monoclinic Al1 In1 S6 Si2 (space group Cm), +1.2% uniaxial strain along [100] by HSE06+D3(BJ) -> calculated band gap 1.84 eV
9R-ZnS (space group R3m) by r²SCAN+D3(BJ)-ATM (remark: without LO-TO splitting) -> highest-frequency Γ mode without LO–TO splitting 344 1/cm; vs lab value: ZnS (F-43m): highest zone-centre phonon 277 cm⁻¹ (Raman scattering at room temperature)